compound; space group; system; theory; remark; highest zone-center phonon [cm⁻¹]; lab value
PtRb₂F₆; P-3m1; -; PBE; without LO-TO splitting; 550; -
VMgO₃; Cmcm; -; MACE-MPA-0 (machine-learned potential); without LO-TO splitting; 939; -
Ge₃Sn; P3m1; -; LDA; without LO-TO splitting; 272; -
rock-salt AgCl; Fm-3m; +3% shear strain between [001] and [110]; PBEsol; without LO-TO splitting; 122; unstrained AgCl (Fm-3m): highest zone-centre phonon = 105 cm⁻¹ (290 K, far-infrared reflection)
Al₄YN₅; I4/m; -; PET-OMAD-S (machine-learned potential); without LO-TO splitting; 747; -
InSc₄N₅; C2/m; -; PET-MAD-S 1.6 (machine-learned potential); without LO-TO splitting; 599; -
AlGaAsSb; P3m1; ε_biax = -1.6% in the (0001) plane; LDA; without LO-TO splitting; 345; -
wurtzite GaN; -; (11-20) biaxial strain, ε∥ = +3%, ε⊥ = 0; GFN1-xTB (tight binding); without LO-TO splitting; 417; unstrained GaN (P63mc): highest zone-centre phonon = 692 cm⁻¹ (300 K, inelastic x-ray scattering)
ZrMoN2; P-6m2; -; PET-OMat-S (machine-learned potential); without LO-TO splitting; 560; -
MoWS₄; P-6m2; -; GFN1-xTB (tight binding); "doubtful: it relaxed to a cell whose proportions differ from the given one's by over 8%; without LO-TO splitting"; 445; -
TiNa₄P₂O₉; Cmme; -1% uniaxial deformation along [001]; PBEsol; without LO-TO splitting; 1161; -
TaNbC; P2/m; -; PET-OMat-S (machine-learned potential); without LO-TO splitting; 662; -
AuPt; P4/mmm; ε_biax = -0.5% in the (110) plane; PBE; without LO-TO splitting; 167; -
Cd2ZnTe3; Imm2; -; PBEsol; without LO-TO splitting; 178; -
rock-salt LiCl; Fm-3m; (110) biaxial strain, ε∥ = +2%, ε⊥ = 0; PET-OMAD-S (machine-learned potential); without LO-TO splitting; 186; LiCl (Fm-3m): highest zone-centre phonon = 201 cm⁻¹ (film, far-infrared transmission)
B1 NaI; -; -; PBEsol; "doubtful; without LO-TO splitting"; 127; NaI (Fm-3m): highest zone-centre phonon = 115 cm⁻¹ (film, far-infrared transmission)
VTaN₂; P-6m2; -; PET-OMAD-S (machine-learned potential); without LO-TO splitting; 639; -
AlGa₂P₂Sb; Imm2; -; PBEsol; without LO-TO splitting; 407; -
BiZrCaKO₆; F-43m; -; SevenNet-l3i5 (machine-learned potential); without LO-TO splitting; 790; -
Ga₂InScO₆; R3; -; SevenNet-l3i5 (machine-learned potential); without LO-TO splitting; 625; -
hexagonal Ag₂O; P-3m1; ε_biax = +4.5% in the (0001) plane; LDA; without LO-TO splitting; 330; unstrained Ag2O (Pn-3m): highest zone-centre phonon = 540 cm⁻¹ (powder, 300 K, far-infrared absorption)
rock-salt TiN; -; under an applied pressure of 3 GPa; MEAM (force field); without LO-TO splitting; 479; -
Lu; P6₃/mmc; -; MACE-MPA-0 (machine-learned potential); without LO-TO splitting; 71; -
ScGaO₃; R32; -; PBEsol; without LO-TO splitting; 645; -
CdCl2-type MnCl2; R-3m; on the lattice of CdCl2; vdW-DF-C09; without LO-TO splitting; 230; unstrained MnCl2 (R-3m): highest zone-centre phonon = 234.5 cm⁻¹ (298 K, A1g mode, Raman)
NbP; I41md; +1% biaxial strain in the (001) plane; PBE; without LO-TO splitting; 380; unstrained NbP (non-centrosymmetric body-centred tetragonal (NbAs type), I41md): highest zone-centre phonon = 389.2 cm⁻¹ (single crystal, 300 K, polarized micro-Raman)
AlFe; Pm-3m; ε_biax = +2.4% in the (001) plane; MEAM (force field); without LO-TO splitting; 233; -
PbZnRh₂Li₄; R3m; -; MACE-MPA-0 (machine-learned potential); without LO-TO splitting; 386; -
SbNbO₄; Pnna; -; r2SCAN; without LO-TO splitting; 917; -
TiWSi4; F222; -; PET-OMat-S (machine-learned potential); without LO-TO splitting; 445; -
Al₄AsSb₃; R3m; -; SevenNet-0 (machine-learned potential); without LO-TO splitting; 309; -
NiAs-type AlP; -; ε_biax = +0.5% in the (0001) plane; PBE; without LO-TO splitting; 437; -